First-principles data

Crystal, Space group, Theory, Cell volume per atom [Å³ per atom], expt.
CdGaAsSe, R3m, r²SCAN+rVV10, 25.1, -
thallous fluoride, Cmcm, rev-vdW-DF2, 23.1, TlF (Pma2): volume = 21.63 Å³/atom (diffraction)
Co2RhS4, Imma, DFT-r2SCAN, 16.0, -
MnGeO4, Cmmm, DFT-r2SCAN, 9.3, -
CsGeCl3, Cmc21, r²SCAN+rVV10, 30.8, -
TiW2Re, Pmma, DFT-r2SCAN, 15.5, -
potassium aluminium hydride, Pnma, r²SCAN+rVV10, 14.7, volume = 16.02 Å³/atom (diffraction)
Al2Ge2O7, C2/c, DFT-r2SCAN, 11.5, volume = 11.39 Å³/atom (diffraction)